Calculated properties

- scheelite-type MoSrO4 (No. 88): DFT-r2SCAN hole effective mass (harmonic mean over directions) 2.533 m₀, G_Hill 35.75 GPa, Young's modulus (Voigt–Reuss–Hill average) 92.25 GPa, single-crystal elastic constant C11 123.2 GPa, single-crystal elastic constant C12 62.02 GPa, single-crystal elastic constant C13 46.32 GPa [expt.: shear modulus = 33.4 GPa (Hill average from single-crystal elastic constants, ultrasonic pulse), Young's modulus = 87 GPa, C11 = 119 GPa (ultrasound velocities), C12 = 59.9 GPa (tetragonal), C13 = 44.4 GPa (tetragonal)]
- BaSrTe2 (P4/mmm), (110) surface, 6.8 Å film: DFT-HSE06 average nearest-neighbor distance ⟨d_NN⟩ 3.354 Å, distance between the top and bottom atomic planes of the slab 3.549 Å, minimum nearest-neighbour distance 3.266 Å